Calculations on the orthorhombic TiSe (010) surface [Pnma] (3.4 Å thick film) with PBEsol yield a calculated band gap of 0.00 eV.

With PBEsol, we obtain for the rock-salt CdS (110) surface [Fm3̄m] (9.5 Å thick film) a calculated band gap of 0.00 eV. Measurements on bulk CdS (phase not stated) find a band gap of 2.42 eV (direct, bulk).

With optB88-vdW, we obtain for hexagonal GaBNAs [P6̄m2] a calculated band gap of 0.76 eV.

With LDA, we obtain for monoclinic Ni₄CoFeB₆ [Cm] a calculated band gap of 0.00 eV.

Calculations on a nanosheet of trigonal PtAsF [P3m1] (N = 2 layers) with LDA (remark: doubtful: the gap is so narrow that the bands may be crossed or inverted) yield a calculated band gap of 0.14 eV.

With PBE, we obtain for the rhombohedral CdSnTe₂ (112̄0) surface [R3̄m] (4.3 Å thick film) a calculated band gap of 0.81 eV.

Calculations on rhombohedral ScKO₂ [R3̄m] with HSE06 yield a calculated band gap of 5.37 eV.

Calculations on B2 AlPt with LDA yield a calculated band gap of 0.00 eV. In experiments on AlPt (cubic chiral B20 (FeSi type), P213), the band gap is 0 eV (metallic, no gap).

Calculations on the rutile-type SiO₂ (110) surface (5.9 Å thick film) with PBE yield a calculated band gap of 4.11 eV. In experiments on bulk SiO2 (P42/mnm), the optical gap is 8.75 eV (single crystal, 290 K, optical absorption threshold).

Calculations on monoclinic TiHfO₄ [C2/m] with optB88-vdW yield a calculated band gap of 3.33 eV. Measurements on TiHfO4 (orthorhombic, Pbcn) find an optical gap of 3.42 eV (film, as deposited, indirect allowed transition, XPS Hf:Ti 0.48:0.52, optical absorption).

With optB88-vdW, we obtain for a nanosheet of monoclinic Sn₂TiS₆ [C2/m] (N = 2 layers) a calculated band gap of 0.54 eV.

Calculations on K4SnI6 [Pbam] with PBEsol yield a calculated band gap of 2.53 eV.

With GFN1-xTB (tight binding), we obtain for zinc-blende SiGe a calculated band gap of 0.34 eV. As measured, Si0.5Ge0.5 (alloy, amorphous) has an optical gap of 1.45 eV (film, hydrogenated a-Si,Ge:H, about 50 at.% Ge, glow discharge, Tauc plot).

Calculations on the (110) surface of rock-salt SrSe [Fm-3m] (6.6 Å film) with PBEsol yield a calculated band gap of 1.12 eV. Measurements on bulk SrSe (NaCl structure, Fm-3m) find a band gap of 3.81 eV (2 K, indirect, X-Gamma).

Calculations on the tetragonal CuSr₂O₂Br₂ (100) surface [I4/mmm] (10.0 Å thick film) with LDA yield a calculated band gap of 0.00 eV.

Calculations on the MgZn2-type Ru₂Zr (101̄0) surface (8.9 Å thick film) with PBEsol yield a calculated band gap of 0.00 eV. Experiment gives bulk Ru2Zr (C14, P63/mmc) a band gap of 0 eV (a metal, no gap).

Calculations on the monoclinic Bi₂AgS₃Br (010) surface [P2₁/m] (8.0 Å thick film) with HSE06@PBE yield a calculated band gap of 1.78 eV.

Calculations on a nanosheet of monoclinic Ta₂SSe₃ [Pm] (N = 2 layers) with LDA yield a calculated band gap of 0.00 eV.

Calculations on orthorhombic Sn₄PdNiAg₁₀ [Fmm2] with r2SCAN yield a calculated band gap of 0.00 eV.

With r2SCAN, we obtain for a (001)-oriented film of NiTiSi₂ (about 10 Å thick, orientation given in the ordered crystal's axes, with tantalum in place of the outermost titanium) a calculated band gap of 0.00 eV.

Calculations on a nanosheet of Bi₃Sb₃Se₃Te₅S with HSE06 yield a calculated band gap of 1.20 eV.

With rev-vdW-DF2, we obtain for GeH [P-3m1] a calculated band gap of 0.72 eV.

With PBEsol, we obtain for a nanosheet of Bi₃SbAs₂Se₃Te₆ a calculated band gap of 0.50 eV.

With HSE06, we obtain for the rhombohedral SnSi₃ (112̄0) surface [R3m] (H-terminated 10.2 Å slab) a calculated band gap of 1.63 eV.